Calculated properties

compound & space group & case & theory & remark & result & lab value \\
\hline
Mn5Si3-type Y5Si3 & - & K at the Y position (15-fold site), site fraction 1/20 & GGA-PBEsol & - & density of states within about 0.4 eV of the Fermi level 0.681 states/eV per atom & - \\
GeSi2 & P21/m, no. 11 & neutral Si-on-Ge antisite (next to 4 Si), simulation box of 48 atoms & LC-ωPBE & - & calculated widest gap near the Fermi level 5.409 eV; calculated gap between filled and empty levels 5.409 eV & - \\
Fe2Pd5Au & Pbam, no. 55 & neutral Pd-on-Fe antisite, simulation box of 32 atoms & MS0 & - & density of states within about 0.4 eV of the Fermi level 0.726 states/eV per atom; spin polarisation near the Fermi level -40.84 %; net spin moment of the cell 30.71 μB; largest spin moment on one atom 3.495 μB & - \\
(100)-oriented UBN surface & Cmcm, no. 63 & thickness t = 5.3 Å & optPBE-vdW & - & work function 3.6 eV & - \\
(100)-oriented HoPtSi surface & Pnma, no. 62 & thickness t = 3.5 Å & GGA-PBEsol & - & mean distance to the nearest neighbour 2.516 Å; distance between the film's outermost nuclei 2.721 Å; shortest distance between two atoms 2.365 Å & - \\
YAgS2 & P-421m & - & GGA-PBEsol & - & elastic constant C33 95.70 GPa; elastic constant C44 32.79 GPa; Poisson's ratio (Hill average) 0.298; longitudinal speed of sound in a polycrystal 4.726 km/s; transverse speed of sound in a polycrystal 2.535 km/s; elastic Debye temperature 305.8 K & - \\
fcc Ir & - & substitutional Co, dopant: Co, 3.7% & optB88-vdW & doubtful: the k-mesh, or the interpolation on it, may be too coarse & density of states within about 0.4 eV of the Fermi level 0.960 states/eV per atom & - \\
TaNbWVS8 & Pmm2, no. 25 & - & SOGGA & doubtful: it includes the strain energy of another functional's geometry & energy of mixing from Ta2WVS8 and Nb2WVS8 in the Pmm2 structure -1.741 meV/atom & - \\
YAlCO & P63mc, no. 186 & Si at the C position, site fraction 1/8 & r²SCAN & - & lattice constant a 3.513 Å; lattice constant c 10.38 Å; mean distance from the doped site to its 3 nearest neighbours 2.362 Å; change in volume per atom 3.588 % & - \\
K2SrZn2SeS3 & Cm, no. 8 & - & PBEsol+D3(BJ) & doubtful: it includes the strain energy of another functional's geometry & formation energy -1.4 eV per atom & - \\
Mo3VS5Se3 & Pm, no. 6 & neutral missing Mo atom (site 1 of 3), 24-atom host supercell, chemical potentials taken from the elemental phases & rVV10 & - & formation energy 4.8 eV & - \\
CdAs2 & I4122 & Sr substituting for Cd, 1 in 16 & SevenNet-0+D3(BJ) (machine-learned potential) & doubtful: it relaxed to a cell whose proportions differ from the given one's by over 8% & substitution energy -2.0 eV & - \\
(100)-oriented InAl4N5 surface & I-4, no. 82 & thickness t = 14.2 Å & HISS & - & electron affinity 4.3 eV & - \\
PdSnTe4 & P2/m, no. 10 & neutral Sn interstitial, 24-atom host supercell, chemical potentials taken from the elemental phases & GGA-PBEsol & - & formation energy 1.3 eV & - \\
Ru2PdNiSi4 & Pm, no. 6 & - & HSE12 & - & volume 13 Å³ per atom & - \\
TaS2 & R-3m, no. 166 & Ru at the Ta position, dopant: Ru, 12.5% & PBEsol+DMFT & - & largest lasting moment of a d shell in the paramagnet 0.048 μB; largest instantaneous moment of a d shell 1.441 μB & - \\
(0001)-oriented Sc3Rh2 surface & P-3m1, no. 164 & thickness t = 16.6 Å & LDA & - & calculated band gap 0.0 eV & - \\
(101)-oriented Zr4AuGe surface & P4/mcc, no. 124 & thickness t = 8.4 Å & PET-OMat-S (machine-learned potential) & - & surface energy 1.5 J/m² & - \\
SrHg3 & P63/mmc & - & r²SCAN+rVV10 & - & density of states within about 0.4 eV of the Fermi level 0.522 states/eV per atom & - \\
RuAl2 & Fddd & - & M05 & - & calculated widest gap near the Fermi level 1.571 eV; calculated gap between filled and empty levels 1.571 eV & band gap 0.3 eV (polycrystal, 95% dense, Arrhenius fit of resistivity above 500 K) \\
Hf3Co3Ga & Cmcm, no. 63 & Si at the Ga position, site fraction 1/6 & r²SCAN & - & lattice constant a 3.920 Å; lattice constant b 9.115 Å; lattice constant c 12.07 Å; mean distance from the doped site to its 4 nearest neighbours 2.336 Å; change in volume per atom -0.373 % & - \\
(110)-oriented Ru2PtCuAl2 surface & P4/mmm, no. 123 & thickness t = 8.5 Å & r²SCAN & - & density of states within about 0.2 eV of the Fermi level 0.883 states/eV per atom & - \\
BeSiP2 & Pmn21, no. 31 & - & HSE & - & calculated band gap 1.0 eV & - \\
(001)-oriented WCo8 surface & I4/mmm, no. 139 & thickness t = 7.0 Å & HSE & - & density of states within about 0.2 eV of the Fermi level 0.265 states/eV per atom; spin polarisation near the Fermi level 25.06 %; largest spin moment on one atom 2.144 μB & - \\